Benchmark for Na2Co(PO4)F (Pbcn)

Volume
- calculated, r2SCAN+U: 11.63 Å³/atom
- measured: 11.75 Å³/atom (298 K, diffraction)